Simulation summary

monoclinic IrPt10Rh [C2/m] by v2-sregTM => density of states within about 0.4 eV of the Fermi level 1.491 states/eV per atom
monoclinic Nb2Pd [C2/m] by optB88-vdW => density of states within about 0.4 eV of the Fermi level 0.766 states/eV per atom
ZnGaSnBi2Sb [Imm2] by v2-sregTM (remark: doubtful) => density of states within about 0.4 eV of the Fermi level 0.144 states/eV per atom
LaW2SiGeC [P4mm] by DFT-LDA => density of states within about 0.4 eV of the Fermi level 0.436 states/eV per atom
hexagonal Au3Nb3V [P-6m2] by DFT (r2SCAN) (remark: not the ground state) => density of states within about 0.4 eV of the Fermi level 0.912 states/eV per atom, spin polarisation near the Fermi level 6.32 %, highest zone-centre vibration of the computed cell 269.7 cm⁻¹, largest spin moment on one atom 2.442 μB
monoclinic AsPSb2Sc4 [P2/m] by hybrid DFT (HSE06) => density of states within about 0.4 eV of the Fermi level 0.125 states/eV per atom, shear modulus (Hill average) 49.94 GPa, Young's modulus (Hill average) 124.9 GPa, Poisson's ratio (Hill average) 0.251, longitudinal speed of sound in a polycrystal 5.509 km/s, transverse speed of sound in a polycrystal 3.178 km/s
hexagonal Al3Mg2Ni [P63/mmc] by DFT (r2SCAN) => density of states within about 0.4 eV of the Fermi level 0.299 states/eV per atom
tetragonal CuNi2Pt [P4/mmm] by PBEsol+SOC => density of states within about 0.4 eV of the Fermi level 1.401 states/eV per atom, largest spin moment on one atom 0.460 μB, largest orbital moment on one atom, in size 0.060 μB
triclinic CuNbNiRu [P-1] by N12 => density of states within about 0.4 eV of the Fermi level 0.424 states/eV per atom
Ru3ZrSi2 [P-3m1] by DFT (r2SCAN) => density of states within about 0.4 eV of the Fermi level 0.177 states/eV per atom, shear modulus (Hill average) 106.1 GPa, Young's modulus (Hill average) 278.5 GPa, highest zone-centre vibration of the computed cell 287.1 cm⁻¹, energy of mixing from RuSi and RuZr in the Pm-3m structure -53.98 meV/atom, Poisson's ratio (Hill average) 0.312
CdO [Fm-3m] by rev-vdW-DF2 => density of states within about 0.4 eV of the Fermi level 0.316 states/eV per atom
Ti6Hf2NbIn3 [Cmmm] by DFT (r2SCAN) => density of states within about 0.4 eV of the Fermi level 1.133 states/eV per atom, highest zone-centre vibration of the computed cell 250.7 cm⁻¹, energy of mixing from Ti2NbIn and Ti2HfIn in the P4/mmm structure 7.625 meV/atom
triclinic Co3MnNi3Pt3W2 [P-1] by DFT (r2SCAN) => density of states within about 0.4 eV of the Fermi level 0.770 states/eV per atom, spin polarisation near the Fermi level 5.90 %, highest zone-centre vibration of the computed cell 268.8 cm⁻¹, largest spin moment on one atom 3.955 μB, energy of mixing from MnCoPtNi and WCoPtNi in the Pmmm structure -52.48 meV/atom
monoclinic GeRu5 [P2/m] by LAK => density of states within about 0.4 eV of the Fermi level 1.007 states/eV per atom
rock-salt CHf by MS2 => density of states within about 0.4 eV of the Fermi level 0.134 states/eV per atom
tetragonal LaN2Ni [P4/mmm] by DFT (PBEsol) => density of states within about 0.4 eV of the Fermi level 0.880 states/eV per atom, highest zone-centre vibration of the computed cell 696.7 cm⁻¹
orthorhombic FePt [Fddd] by BEEF-vdW => density of states within about 0.4 eV of the Fermi level 0.908 states/eV per atom, spin polarisation near the Fermi level -60.31 %, largest spin moment on one atom 2.969 μB [lab value: FePt (P4/mmm): ordered moment 2.8 μB (for Fe)]
L10 MnPd [P4/mmm] by v2-sregTM => density of states within about 0.4 eV of the Fermi level 0.406 states/eV per atom, largest spin moment on one atom 3.912 μB [lab value: MnPd (CuAuI type, P4/mmm): ordered moment 4.4 μB (for Mn, 298 K, neutron diffraction)]
rhombohedral CGe2Sn [R3m] by LAK => density of states within about 0.4 eV of the Fermi level 0.036 states/eV per atom
rhombohedral As4Cd3HgSb4 [R3m], ε_biax = +4.5% in the (0001) plane by DFT (r2SCAN) => density of states within about 0.4 eV of the Fermi level 0.371 states/eV per atom, mean in-plane stress, positive in tension 3.075 GPa
rhombohedral CdCuSe7Zn5 [R3m] by DFT-LDA => density of states within about 0.4 eV of the Fermi level 0.237 states/eV per atom
AlC2Ta3 MAX phase, pressure: 16 GPa by SCAN => density of states within about 0.4 eV of the Fermi level 0.145 states/eV per atom
orthorhombic NbRu [Cmmm] by hybrid DFT (HSE06) => density of states within about 0.4 eV of the Fermi level 0.709 states/eV per atom, highest zone-centre vibration of the computed cell 244.5 cm⁻¹
triclinic Al3V2 [P-1] by optB88-vdW => density of states within about 0.4 eV of the Fermi level 0.490 states/eV per atom